Computed values

Sr2CdPAs [Cmc21] was studied in PBEsol, where its calculated energy gap equals 0.7 eV.
Within PBEsol, the (010) surface of Al2B3As3Sb2 [Imm2] (3.7 Å film) is found to have a calculated energy gap of 0.0 eV.
BaMgGa4 [P6/mmm] was studied in r²SCAN, where its calculated energy gap equals 0.0 eV.
Within HSE03, ordered Hg0.5Zn0.5O [R-3m] is found to have a calculated energy gap of 2.0 eV.
the ordered Zr0.6Ti0.4N (010) surface [Immm] (6.7 Å film) was studied in HSE06, where its calculated energy gap equals 0.0 eV.
the ordered LiBr0.5I0.5 (010) surface [Cm] (8.6 Å film) was studied in HISS, where its calculated energy gap equals 5.9 eV.
Within HSE06, the (010) surface of Y5ZrSb6 [C2/m] (6.4 Å film) is found to have a calculated energy gap of 0.0 eV.
the HfPt2O6 (11-20) surface [P-31m] (10.4 Å film) was studied in HSE06, where its calculated energy gap equals 1.6 eV.
the Ti2MoGe2Si4 (001) surface [C222] (19.6 Å film) was studied in HSE06, where its calculated energy gap equals 0.0 eV.
Within r²SCAN, a (11-20)-oriented slab of In2CoNiSb2 (about 9 Å thick ({110} on the underlying cubic axes), with Cu for the outermost Co) is found to have a calculated energy gap of 0.0 eV.
TlPS3 [Immm] was studied in optB88-vdW, where its calculated energy gap equals 1.7 eV.
the NbSn2 (001) surface [I4/mmm] (4.6 Å film) was studied in HSE06, where its calculated energy gap equals 0.0 eV. In the lab, bulk NbSn2 (Fddd) shows a band gap of 0 eV (a metal, no gap).
Within HSE06, the (010) face of LiO3 (lithium ozonide) [Imm2] (9.9 Å film) is found to have a calculated energy gap of 0.0 eV.
Within HSEsol, a 2D slab of InSeF [C2/m] (1 layer) is found to have a calculated energy gap of 2.8 eV.
the Cs2PoCl2Br4 (101) surface [I4/mmm] (6.3 Å film) was studied in PBEsol, where its calculated energy gap equals 2.9 eV.
the YCo2Si2 (100) surface [I4/mmm] (7.7 Å film) was studied in SCAN+rVV10, where its calculated energy gap equals 0.0 eV.
the Sm-type metallic lithium (0001) surface (22.3 Å film) was studied in TASK, where its calculated energy gap equals 0.0 eV. Experiment gives bulk Li (R-3m) a band gap of 0 eV (a metal, no gap).
Within M06-SX, Sr4MgZnSb4 [Cm] is found to have a calculated energy gap of 1.2 eV.
Within HSE06, the Y2RuNi (110) surface [P4/mmm] (7.1 Å film) is found to have a calculated energy gap of 0.0 eV.
Within GW (G₀W₀@HSE06), TlGaSe2 (thallium gallium diselenide) [I4/mcm] is found to have a calculated energy gap of 1.2 eV. As measured, TlGaSe2 (C2/c) has a band gap of 1.93 eV (indirect).
Within HSE06, a (110)-oriented slab of Nb3Au2 (about 10 Å thick, with Ta for the outermost Nb) is found to have a calculated energy gap of 0.0 eV.
the ZnAl3 (110) surface [P4/mmm] (4.0 Å film) was studied in PBEsol, where its calculated energy gap equals 0.0 eV.
Within r²SCAN, the Ac2S2Te (11-20) surface [P-3m1] (7.3 Å film) is found to have a calculated energy gap of 1.9 eV.
Within HSEsol, the (110) surface of Y4TaN5 [I4] (5.3 Å film) is found to have a calculated energy gap of 0.0 eV.
Within BEEF-vdW, the (010) surface of IrSi [P21/c] (20.5 Å film) is found to have a calculated energy gap of 0.0 eV.
the Sc6FeSe2 (10-10) surface [P-62m] (6.3 Å film) was studied in r²SCAN, where its calculated energy gap equals 0.0 eV.
Within HISS, the YbPb (110) surface [P4/mmm] (7.5 Å film) is found to have a calculated energy gap of 0.0 eV.
Ca2La2Ir8As7P [I4mm] was studied in PBEsol, where its calculated energy gap equals 0.0 eV.
Within r²SCAN, the MgCdSSe (110) surface [Pmn21] (10.8 Å film) is found to have a calculated energy gap of 2.5 eV.
IrCo2Pt [P4/nmm] was studied in HSE06, where its calculated energy gap equals 0.0 eV.
Within optB88-vdW, the CaLaS2 (110) surface [P4/mmm] (11.5 Å film) is found to have a calculated energy gap of 0.0 eV.
the MgCu2SiS2Se2 (110) surface [Fmm2] (13.8 Å film) was studied in N12-SX, where its calculated energy gap equals 2.2 eV.